{"compound": "YbCu4Cd", "space_group": "F-43m", "system": "neutral H interstitial, 24-atom cell, from the pure elements", "method": "r2SCAN+SOC", "remark": "doubtful: it includes the strain energy of another functional's geometry", "formation energy [eV]": 0.27}
{"compound": "ZnVO3", "space_group": "Pnma, orthorhombic", "method": "r2SCAN+D3(BJ)", "net magnetic moment [μB per atom]": 0.20}
{"compound": "MnB2GeO6", "space_group": "R-3", "system": "Si substituting for B, 1 in 8", "method": "B3LYP", "calculated gap between filled and empty levels [eV]": 1.848, "net spin moment of the cell [μB]": 19, "largest spin moment on one atom [μB]": 4.396}
{"compound": "LaLuW3O12", "space_group": "Cc, monoclinic", "method": "BEEF-vdW", "remark": "doubtful: it includes the strain energy of another functional's geometry", "formation energy [eV per atom]": -2.67}
{"compound": "(001) Ti3V2N4 surface", "space_group": "C2/m, monoclinic", "system": "6.2 Å film", "method": "HSE06 hybrid DFT", "calculated band gap [eV]": 0.00}
{"compound": "W2B", "space_group": "I4/mcm", "system": "neutral B vacancy, 24-atom cell, W-rich", "method": "optB88-vdW", "remark": "doubtful: it includes the strain energy of another functional's geometry", "formation energy [eV]": 0.94}
{"compound": "Ba2MgZn3Si4", "space_group": "P-4m2, tetragonal", "system": "substitutional La impurity at the Ba site, 1 in 8", "method": "r2SCAN meta-GGA", "lattice constant a [Å]": 4.444, "lattice constant c [Å]": 10.71, "mean distance from the doped site to its 16 nearest neighbours [Å]": 3.365, "change in volume per atom [%]": -1.008}
{"compound": "Ga2Al2PAs3", "space_group": "Pmm2, orthorhombic", "method": "WC", "volume [Å³ per atom]": 22.3}
{"compound": "PtPd8As2", "space_group": "C2/m", "system": "(110) surface, 7.7 Å film", "method": "DFT (PBEsol)", "surface energy [J/m²]": 1.57}
{"compound": "Chevrel-phase Mo3Te4", "system": "substitutional Au impurity at the Mo site, 1 in 12", "method": "PET-OMat-S (machine-learned potential)", "substitution energy [eV]": 1.19}
{"compound": "ScPo", "space_group": "P63/mmc, hexagonal", "method": "BEEF-vdW", "calculated band gap [eV]": 0.00}
{"compound": "double perovskite Sr2CoReO6", "system": "neutral missing Sr atom, 30-atom cell", "method": "DFT (PBEsol)", "net spin moment of the cell [μB]": 8, "largest spin moment on one atom [μB]": 2.499}
{"compound": "(110) WIr2In surface", "space_group": "P4/mmm, tetragonal", "system": "8.1 Å film", "method": "HSE06 hybrid DFT", "calculated band gap [eV]": 0.00}
{"compound": "LiMnBO3", "space_group": "P-6", "method": "HSE06 hybrid DFT", "remark": "not the ground state", "calculated widest gap near the Fermi level [eV]": 3.877, "calculated gap between filled and empty levels [eV]": 3.877, "largest spin moment on one atom [μB]": 4.347}
{"compound": "Bi2Sb4SeTe8", "space_group": "Cm, monoclinic", "system": "freestanding sheet, 1 layer", "method": "PBEsol+D3", "remark": "doubtful: it includes the strain energy of another functional's geometry", "formation energy [eV per atom]": -0.07}
{"compound": "NbS2H", "space_group": "R3m, rhombohedral", "system": "freestanding sheet, 4 layers", "method": "r2SCAN meta-GGA", "remark": "doubtful", "electron affinity [eV]": 4.33}
{"compound": "TiNb2C2", "space_group": "C2/c, monoclinic", "method": "r2SCAN meta-GGA", "lattice constant a [Å]": 5.378, "lattice constant b [Å]": 9.414, "lattice constant c [Å]": 5.385, "density [g/cm³]": 6.645, "mean distance to the nearest neighbour [Å]": 2.128, "β of the conventional cell [°]": 109.1}
{"compound": "(100) Mg2ZnS2Se surface", "space_group": "Cmc21, orthorhombic", "system": "11.9 Å film", "method": "HISS", "ionization potential [eV]": 6.97}
{"compound": "Nb2Mo3Se10", "system": "substitutional Ta impurity at the Nb site (site 2 of 2) in a sheet, 1 in 4", "method": "HSE06 hybrid DFT", "density of states within about 0.4 eV of the Fermi level [states/eV per atom]": 0.155}
{"compound": "Zr3Ni4Sb2As2", "space_group": "Fmm2, orthorhombic", "system": "neutral missing As atom, 33-atom cell", "method": "HSE06 hybrid DFT", "remark": "doubtful: the moment doesn't fit the electron count, so bands are partly filled on this k-mesh", "calculated widest gap near the Fermi level [eV]": 0.418, "calculated gap between filled and empty levels [eV]": 0.000, "net spin moment of the cell [μB]": 0.750, "largest spin moment on one atom [μB]": 0.098}
{"compound": "YAl", "space_group": "Pm-3m", "method": "LAK", "density of states within about 0.4 eV of the Fermi level [states/eV per atom]": 0.318}
{"compound": "YCoAl5", "space_group": "P4/mmm, tetragonal", "method": "HSE06 hybrid DFT", "elastic constant C33 [GPa]": 224.3, "elastic constant C44 [GPa]": 71.21, "Poisson's ratio (Hill average)": 0.187}
{"compound": "(100) KHBr2 surface", "space_group": "I4/mcm, tetragonal", "system": "14.5 Å film", "method": "HISS+SOC", "calculated smallest direct gap [eV]": 5.926}
{"compound": "(10-10) Mg4Rh2Ag3 surface", "space_group": "P-3m1, trigonal", "system": "15.4 Å film", "method": "DFT (PBEsol)", "density of states within about 0.2 eV of the Fermi level [states/eV per atom]": 0.385}
{"compound": "(110) Zr4CoAg surface", "space_group": "P4/mmm, tetragonal", "system": "4.5 Å film", "method": "HSE12s", "remark": "doubtful: the cells may be in different spin or electronic states, so their differences needn't come from the stated change", "net magnetic moment [μB per atom]": 0.06}
{"compound": "ZrPtSe2Te2", "space_group": "P-3m1, trigonal", "system": "neutral Se on the Te site, 24-atom cell", "method": "r2SCAN meta-GGA", "density of states within about 0.4 eV of the Fermi level [states/eV per atom]": 0.270}
{"compound": "La3FeAl3Si2", "space_group": "P31m", "method": "r2SCAN+rVV10", "remark": "doubtful: a missing or small moment may come from starting with too little spin, or none", "density of states within about 0.4 eV of the Fermi level [states/eV per atom]": 0.521}
{"compound": "LaRhGa3", "space_group": "I4mm, tetragonal", "system": "neutral Ga on the Rh site, 25-atom cell, from the pure elements", "method": "DFT (PBEsol)", "formation energy [eV]": 0.27}
{"compound": "LiCaGaF6", "space_group": "P312, trigonal", "method": "PET-MAD-S 1.6+D3(BJ) (machine-learned potential)", "formation energy [eV per atom]": -3.48}
{"compound": "Ba2WO5", "space_group": "Pnma, orthorhombic", "system": "substitutional Te impurity at the W site, 1 in 4", "method": "TPSSh", "calculated widest gap near the Fermi level [eV]": 3.882, "calculated gap between filled and empty levels [eV]": 3.882, "experiment": "undoped Ba2WO5 (Pnma): band gap = 3.9 eV (powder, UV-vis diffuse reflectance)"}
{"compound": "Zr2Ni4InGa", "space_group": "P-3m1, trigonal", "method": "vdW-DF2", "density of states within about 0.2 eV of the Fermi level [states/eV per atom]": 0.687}
{"compound": "InCu3O2", "space_group": "Cmce", "system": "(110) surface, 11.4 Å film", "method": "HISS", "calculated smallest direct gap [eV]": 1.376}